monoclinic GeN2OSi (Cc, No. 9), +1% uniaxial strain along [010] by PBEsol => volume 13 Å3/atom
cubic sodium tantalate, +3% uniaxial strain along [001] by SevenNet-0+D3(BJ) (machine-learned potential) => volume 13 Å3/atom [lab value: unstrained NaTaO3 (Pm-3m): volume 12.15 Å³/atom (diffraction)]
rhombohedral ordered Mg0.5Hg0.5Se0.5Te0.5 (R3m, No. 160), -3% uniaxial strain along [1-100] by MACE-MPA-0 (machine-learned potential) => volume 32 Å3/atom
monoclinic ordered Sn0.25Ge0.25Si0.5O2 (Pm, No. 6), +0.75% biaxial strain in the (001) plane by r²SCAN+D3(BJ)-ATM => volume 9 Å3/atom
tetragonal BaNb2O6Pb (P4/mmm, No. 123), at 10 GPa by CHGNet 0.3.0 (machine-learned potential) => volume 13 Å3/atom
orthorhombic O4TiW (Cmmm, No. 65), -4.5% biaxial strain in the (100) plane by PBE => volume 10 Å3/atom
tetragonal potassium bifluoride (I4/mcm, No. 140), -0.75% uniaxial strain along [100] by PET-OMat-S+D3(BJ) (machine-learned potential) => volume 14 Å3/atom [lab value: unstrained KHF2 (I4/mcm): volume 13.68 Å³/atom (diffraction)]
orthorhombic BaF2 (Pnma) by r2SCAN => volume 18 Å3/atom [lab value: BaF2 (Fm-3m): volume 19.86 Å³/atom (diffraction)]
ZrGeO4 (I-4m2) by PET-OMAD-S (machine-learned potential) => volume 12 Å3/atom [lab value: ZrGeO4 (I41/a): volume 10.41 Å³/atom (diffraction)]
orthorhombic HfO5W (Pmn21, No. 31), at 8 GPa by PBE => volume 14 Å3/atom
trigonal Al2CNTi4 (P-3m1, No. 164) by PBEsol => volume 13 Å3/atom
hexagonal C2SiTa (P63mc, No. 186) by PW91 => volume 12 Å3/atom
trigonal strontium digermanide by PET-OMAD-S (machine-learned potential) => volume 25 Å3/atom [lab value: volume 25.11 Å³/atom (diffraction)]
YTaO4 (P-4m2), at 8 GPa by PBEsol => volume 11 Å3/atom [lab value: YTaO4 (P2/c) at ambient pressure: volume 12.25 Å³/atom (diffraction)]
tetragonal Ba3O2Te (I4/mmm, No. 139) by PBEsol => volume 30 Å3/atom
cubic perovskite NbO3Sr (Pm-3m, No. 221), at 5 GPa by r2SCAN => volume 13 Å3/atom [lab value: NbO3Sr (Pnma) at ambient pressure: volume 13.07 Å³/atom (diffraction)]
CoNi3GeSi3 (Pm), at 3 GPa by GFN1-xTB (tight binding) (remark: doubtful: it relaxed to a cell whose proportions differ from the given one's by over 8%) => volume 13 Å3/atom
B20 RuGe (P213) by PBE => volume 15 Å3/atom
Mg2Sr Laves phase by PET-OMat-S (machine-learned potential) => volume 31 Å3/atom [lab value: volume 31.40 Å³/atom (diffraction)]
orthorhombic ordered Zr0.8Ti0.2O2 (Immm, No. 71) by rigid-ion Morse (force field) => volume 11 Å3/atom
orthorhombic AgCuO (Cmme, No. 67) by PET-OMAD-S (machine-learned potential) => volume 15 Å3/atom
monoclinic MoN6Ti5 (C2/m, No. 12), -2.4% uniaxial strain along [001] by GFN1-xTB (tight binding) => volume 9 Å3/atom
CsCl-type nickel monoaluminide, -1.6% biaxial strain in the (110) plane by PBEsol => volume 11 Å3/atom [lab value: unstrained NiAl (Pm-3m): volume 11.96 Å³/atom (diffraction)]
hexagonal AlO6ScY2 (P-6m2, No. 187) by PBEsol => volume 13 Å3/atom
TiSi3C4 (R3m) by RPBE => volume 11 Å3/atom
K (Im-3m) by PET-MAD-S 1.6 (machine-learned potential) => volume 75 Å3/atom [lab value: volume 71.77 Å³/atom (66 K, diffraction)]
B11 CuTi by PET-OMat-S (machine-learned potential) => volume 14 Å3/atom [lab value: volume 14.22 Å³/atom (diffraction)]
orthorhombic B2CoFe (Pmn21, No. 31), -1.5% biaxial strain in the (010) plane by PBE => volume 8 Å3/atom
trigonal ordered Bi2Se0.5S0.5 (P3m1, No. 156) by LDA => volume 29 Å3/atom
monoclinic HfMo5N6 (C2/m, No. 12) by PET-OMAD-S (machine-learned potential) => volume 10 Å3/atom
anatase titanium dioxide, +2% biaxial strain in the (001) plane by r2SCAN => volume 12 Å3/atom [lab value: unstrained TiO2 (I41/amd): volume 11.36 Å³/atom (diffraction)]
SrCdPCl (Pmm2) by PET-OMat-S (machine-learned potential) => volume 27 Å3/atom